Q: What does DFT-r2SCAN give for In2Al5As4P3 in R3m (at 0.5 GPa)?
A: The harmonic mean of the directional hole effective masses is 0.311 m₀.

Task: estimate the DFT-r2SCAN result for Zn2VSe4 in I-4.
Answer: lattice parameter a 5.575 Å, c-axis lattice parameter 10.93 Å, density 4.865 g/cm³, average nearest-neighbor distance 2.383 Å, smallest first-neighbour distance of vanadium 2.353 Å and distance from vanadium to the furthest atom in its first coordination sphere 2.353 Å

Task: estimate the DD-RSH-CAM result for trirutile-type magnesium ditantalate (uniaxial [110] strain of -1.5%).
Answer: calculated minimum direct energy gap 5.554 eV
In the lab, unstrained MgTa2O6 (P42/mnm) shows a band gap of 4.28 eV (absorption edge in optical transmission).

Task: estimate the rMGGAC result for Cr3NbHf2N6 in P3m1 (at 2.5 GPa) (remark: doubtful).
Answer: net spin moment 0.23 μB per atom

Q: What does DFT-PBEsol give for Nb6FeBi2 in P-62m (under biaxial strain of -4.5% in the (11-20) plane, other dimensions fixed)?
A: The density of states N(E) averaged over approximately EF ± 0.2 eV is 0.679 states/eV per atom, the strain energy Es is 92.92 meV/atom and the mean in-plane stress σ∥ (positive = tensile) is -20.14 GPa.

Task: estimate the SOGGA result for zinc tin trioxide (ZnSnO3) in Amm2 (remark: doubtful).
Answer: harmonic mean of the directional hole effective masses 1.411 m₀

Task: estimate the vdW-DF-cx result for alpha-cristobalite silicon(IV) oxide.
Answer: harmonic mean of the directional hole effective masses 1.797 m₀

Q: What does DFT-PBEsol give for TaTiAl10 in R-3 (biaxially strained by -1.5% in the (11-20) plane)?
A: The mean atomic volume is 15.7 A^3/atom.

Q: What does r2SCAN-L give for MgCrRh2 in P4/mmm?
A: The ΔHf is -0.30 eV/atom.

Task: estimate the PBEsol+DMFT result for Mn2Co3Al in Cmmm (+1% uniaxial strain along [001]).
Answer: maximum long-time d-shell magnetic moment in the paramagnetic phase 3.152 Bohr magnetons and largest instantaneous d-shell magnetic moment 3.397 Bohr magnetons

Q: What does DFT-PBEsol give for MgCdHg4P4 in C2/m?
A: The density of states N(E) averaged over approximately EF ± 0.2 eV is 0.245 states/eV per atom.

Task: estimate the DFT-r2SCAN result for NiAg4Al5 in P3m1 (biaxially strained by -3% in the (0001) plane).
Answer: density of states N(E) averaged over approximately EF ± 0.2 eV 0.347 states/eV per atom, strain energy Es 17.42 meV/atom and mean in-plane stress σ∥ (positive = tensile) -6.313 GPa

Q: What does DFT-PBEsol give for HfGeSe in P4/nmm?
A: The ΔHf is -1.03 eV/atom.

Task: estimate the DFT-r2SCAN result for Cu2SnAs2 in I-42d.
Answer: density 6.395 g/cm³, average nearest-neighbor distance 2.442 Å, lattice parameter a 7.023 Å, c-axis lattice parameter 8.332 Å and average distance from the Sn site to its 4 nearest neighbors 2.629 Å

Task: estimate the DFT-r2SCAN result for Cu2CoTiSe4 in I-42m.
Answer: ΔHf -0.59 eV/atom

Q: What does G0W0+BSE give for Ag2CO3 in P21/m (+2% uniaxial strain along [001])?
A: The Eb^exc of the direct-exciton ground state is 0.583 eV and the n(589 nm) with excitonic effects is 1.978.

Task: estimate the optB88-vdW result for Cu2GaAlO4 in P-3m1.
Answer: effective mass of electrons 0.53 m₀

Q: What does rVV10 give for C22H10Cl4N2 in P-1 (at 3 GPa) (remark: doubtful)?
A: The harmonic mean of the directional hole effective masses is 1.542 m₀.

Task: estimate the DFT-PBEsol result for YPtPO in P4/nmm (in the unit cell of LaPtPO).
Answer: average nearest-neighbor distance 2.362 Å and average distance from the Y site to its 4 nearest neighbors 2.313 Å

Task: estimate the DFT-PBEsol result for Rh3Pt2Ni in C2/m (remark: without LO-TO splitting).
Answer: highest-frequency Γ mode without LO–TO splitting 252 1/cm

Task: estimate the PET-OMat-S (machine-learned potential) result for Sc2MnRh3 in Cmmm (remark: without LO-TO splitting).
Answer: highest-frequency Γ mode without LO–TO splitting 259 1/cm

Task: estimate the DFT-r2SCAN result for Sn2Ta2O7 in C2/m (biaxially strained by +2% in the (001) plane).
Answer: distance from tantalum to the furthest atom in its first coordination sphere 1.968 Å and strain along the (001) plane normal -1.996 %

Q: What does DFT-PBEsol give for CuCd2InSe4 in Cm?
A: The calculated band gap Eg is 0.00 eV.
When CuCd2InSe4 (alloy, F-43m) is measured, the band gap is 1.05 eV.

Q: What does SevenNet-0 (machine-learned potential) give for In2C3P6 in Cmmm (remark: doubtful: it relaxed to a cell whose proportions differ from the given one's by over 8%)?
A: The lowest zone-centre optic mode frequency (negative when imaginary) is -63.55 1/cm.

Task: estimate the SevenNet-0 (machine-learned potential) result for VWZn in P3m1 (biaxially strained by +1% in the (11-20) plane).
Answer: strain energy Es 2.736 meV/atom and mean in-plane stress σ∥ (positive = tensile) 2.945 GPa

Task: estimate the PBEsol+SOC result for NaPbRhH6 in F-43m.
Answer: calculated minimum direct energy gap 1.728 eV

Task: estimate the PET-OMat-S (machine-learned potential) result for lithium orthoantimonate (Li3SbO4) in I4/mmm.
Answer: stiffness matrix element C44 81.36 GPa, Poisson's ratio (Hill) 0.175, vL (polycrystal) 6.689 km/s, shear sound speed (polycrystalline) 4.197 km/s and elastic Debye temperature θD 648.4 K

Task: estimate the DFT-PBEsol result for CaLaAg in I4mm.
Answer: stiffness matrix element C13 26.29 GPa, stiffness matrix element C33 45.27 GPa, stiffness matrix element C44 22.16 GPa, Poisson's ratio (Hill) 0.287, vL (polycrystal) 3.215 km/s and shear sound speed (polycrystalline) 1.758 km/s

Q: What does DFT-r2SCAN give for CoAg2CuIn2 in P3m1?
A: The density is 9.317 g/cm³, the average nearest-neighbor distance is 2.752 Å, the lattice parameter a is 4.558 Å, the c-axis lattice parameter is 5.625 Å and the average distance from the Co site to its 14 nearest neighbors is 2.975 Å.

Task: estimate the DFT-HSE06 result for Si7GeSn6 in Imm2 (at 2 GPa).
Answer: calculated minimum direct energy gap 0.296 eV

Q: What does MS-B86bl give for HgCdTeSe in P4/mmm?
A: The calculated band gap Eg is 0.00 eV.

Task: estimate the DFT-PBEsol result for Cu4GaGe3 in R3.
Answer: density 7.844 g/cm³, average nearest-neighbor distance 2.529 Å, lattice parameter a 6.282 Å, c-axis lattice parameter 10.07 Å and average distance from the Cu site to its 13 nearest neighbors 2.855 Å